| compound | symmetry | system | method | remark | result | experimental value |
|---|---|---|---|---|---|---|
| monoclinic C$_{16}$F$_{8}$I$_{2}$ | P2$_{1}$/c | at p = 6 GPa | PET-MAD-S 1.6+D3(BJ) (machine-learned potential) | doubtful: it relaxed to a cell whose proportions differ from the given one's by over 8% | cell volume per atom 12.0 Å^3/atom | C16F8I2 (P21/c) at ambient pressure: volume = 15.33 Å³/atom (123 K, diffraction) |
| tetragonal MgCuAgSiS$_{4}$ | I$\bar{4}$ | - | PET-OMAD-S+D3(BJ) (machine-learned potential) | - | cell volume per atom 19.0 Å^3/atom | - |
| 2H delafossite GaCuO$_{2}$ | - | uniaxially strained by +2% along [0001], zero transverse strain | PBEsol+D3(BJ) | - | average electron effective mass 0.44 mₑ | - |
| hexagonal Ni$_{5}$Sn | P$\bar{6}$2m | - | DFT-PBEsol | - | ρ 9.721 g cm⁻³; mean nearest-neighbour (NN) spacing 2.502 Å; lattice parameter a 4.432 Å; cell length c 4.138 Å; ⟨d⟩ from the Sn site to its 12 NNs 2.581 Å | - |
| Gd2B3C2 | Cmmm | +0.75% uniaxial strain along [001] | DFT-PBEsol | - | average DOS within approximately ±0.2 eV of the Fermi level 0.326 states/eV per atom; spin polarization near the Fermi level -6.34 %; maximum local spin moment 6.930 μB; E$_{strain}$ 0.402 meV atom⁻¹; longitudinal stress in uniaxial tension (+) or compression (−) 1.514 GPa | - |
| tetragonal Cu$_{5}$Co$_{3}$ | P4mm | - | DFT-PBEsol | - | ρ 9.257 g cm⁻³; mean nearest-neighbour (NN) spacing 2.451 Å; lattice parameter a 3.546 Å; cell length c 7.055 Å; ⟨d⟩ from the Co site to its 12 NNs 2.485 Å | - |
| trigonal Pt$_{2}$SnSSe$_{5}$ | P3m1 | +1% (0001) biaxial strain | rev-vdW-DF2 | - | cell volume per atom 22.0 Å^3/atom | - |
| monoclinic VHfSe$_{2}$Te$_{2}$ | Cm | - | r2SCAN+D3(BJ) | - | cell volume per atom 25.7 Å^3/atom | - |
| tetragonal Ir$_{8}$Fe | I4/mmm | +2% (001) biaxial strain | SevenNet-0 (machine-learned potential) | - | E$_{strain}$ 7.155 meV atom⁻¹; average in-plane normal stress (+ tensile, − compressive) 3.814 GPa | - |
| orthorhombic Sr$_{2}$ZnPBi | Cmc2$_{1}$ | at p = 4 GPa | DFT-PBEsol | - | cell volume per atom 25.9 Å^3/atom | - |
| orthorhombic AuBa | Pnma | under uniaxial strain of -0.75% in the [010] direction | DFT-r2SCAN | - | average DOS within approximately ±0.2 eV of the Fermi level 0.632 states/eV per atom; E$_{strain}$ 0.098 meV atom⁻¹; longitudinal stress in uniaxial tension (+) or compression (−) -0.164 GPa | - |
| triclinic V$_{3}$Se$_{4}$ | P$\bar{1}$ | under uniaxial strain of +1.5% in the [100] direction | DFT-r2SCAN | - | average DOS within approximately ±0.4 eV of the Fermi level 0.467 states/eV per atom; maximum local spin moment 2.009 μB | - |
| orthorhombic SnCd$_{2}$O$_{4}$ | Fddd | - | SG4 | - | calculated bandgap 0.37 eV | - |
| CO2-III | Cmce | +2.4% uniaxial strain along [100], other dimensions held | DD-r2SCANH | - | calculated E$_{g}$^dir 12.36 eV | - |
| tetragonal BeCP$_{2}$ | I$\bar{4}$2d | - | DFT (LDA) | - | calculated bandgap 0.84 eV | - |
| rhombohedral ZnPb$_{4}$Se$_{3}$Te$_{2}$ | R$\bar{3}$m | - | DFT-PBEsol | - | heat of formation -0.39 eV/atom | - |
| tetragonal AlY$_{4}$S$_{3}$ | I4/mmm | - | DFT-HSE06 | - | wavenumber of the lowest-lying optical phonon at the Brillouin zone centre (negative if imaginary) 101.7 cm-1 | - |
| tetragonal CdBa$_{2}$N$_{2}$ | I4/mmm | under uniaxial strain of +0.5% in the [110] direction | DFT-r2SCAN | - | cell volume per atom 24.2 Å^3/atom | - |
| tetragonal AgK$_{5}$O$_{2}$Se | P4/mmm | under uniaxial strain of +2% in the [001] direction | DFT-r2SCAN | doubtful | harmonic mean of the directional hole effective masses 2.390 mₑ | - |
| Co4Al3Si | P4/mmm | at 10 GPa | DFT-PBEsol | - | cell volume per atom 10.6 Å^3/atom | - |
| orthorhombic ClCs2I3Zn | Immm | in the Cs2CdClI3 lattice | DFT-HSE06 | - | calculated E$_{g}$^dir 3.048 eV; harmonic mean of the directional hole effective masses 3.706 mₑ | - |
| orthorhombic PbMoV$_{2}$ | Ama2 | - | DFT-HSE06 | doubtful: it includes the strain energy of another functional's geometry | heat of formation 0.17 eV/atom | - |
| cubic Ta$_{3}$Sb | Pm$\bar{3}$n | - | DFT-r2SCAN | - | heat of formation -0.15 eV/atom | - |
| monoclinic RuO$_{2}$ | C2/m | - | DFT-PBEsol | - | θ$_{D}$^el 461.5 K | RuO2 (P42/mnm): Debye temperature = 544 K (single crystal, calorimetric, T^3 term of specific heat down to 2 K) |